crystal & space group & method & r2SCAN E_g w/o SOC [eV] & experiment \\
\hline
monoclinic RbTlBe₂F₈ & C2/m & DFT (r2SCAN) & 3.83 & - \\
Na5PaS5 & C2/m & DFT (r2SCAN) & 2.16 & - \\
triclinic PaBr₁₁ & P1̄ & DFT (r2SCAN) & 1.96 & - \\
rhombohedral RbInO₂ & R3̄m & DFT (r2SCAN) & 2.77 & - \\
Rb3HgCl5 & I4/mcm & DFT (r2SCAN) & 3.01 & - \\
triclinic PaHBr₆ & P1̄ & DFT (r2SCAN) & 2.15 & - \\
CsNa2Au3Sb2 & R-3m & DFT (r2SCAN) & 0.41 & - \\
monoclinic SrLa₅F₁₇ & Cm & DFT (r2SCAN) & 6.97 & - \\
monoclinic CsAsO₃ & P2₁/c & DFT (r2SCAN) & 4.38 & - \\
alpha-cesium antimony chloride & P3̄m1 & DFT (r2SCAN) & 2.46 & optical gap = 2.86 eV (295 K, UV-vis absorption) \\
orthorhombic Cs₂PdICl₃ & Amm2 & DFT (r2SCAN) & 1.51 & - \\
rhombohedral K₄YAc₃O₈ & R3̄m & DFT (r2SCAN) & 3.60 & - \\
triclinic C₁₂H₆Cl₂N₄O₅ & P1̄ & DFT (r2SCAN) & 2.26 & - \\
monoclinic RbAgZrTe₃ & P2₁/m & DFT (r2SCAN) & 0.34 & - \\
RbHg2F5 & Cmcm & DFT (r2SCAN) & 1.83 & - \\
rhombohedral calcium hexafluoroplatinate & R3̄ & DFT (r2SCAN) & 3.25 & - \\
monoclinic Rb₂Pt(CO₃)₂ & C2/m & DFT (r2SCAN) & 1.70 & - \\
Mg2AuInS4 & I-42m & DFT (r2SCAN) & 1.57 & - \\
rhombohedral BaZn(CO₃)₂ & R3̄ & DFT (r2SCAN) & 4.54 & - \\
monoclinic C₁₆H₁₆Br₂O₄S₂ & C2/c & DFT (r2SCAN) & 3.86 & - \\
tetragonal Cs₂RbCd₂F₇ & I4/mmm & DFT (r2SCAN) & 4.46 & - \\
orthorhombic RbLiP₂O₆ & Fdd2 & DFT (r2SCAN) & 6.07 & - \\
RbTlH2Cl4 & I422 & DFT (r2SCAN) & 4.60 & - \\
monoclinic Ag₂Zr(BO₃)₂ & C2/m & DFT (r2SCAN) & 1.80 & - \\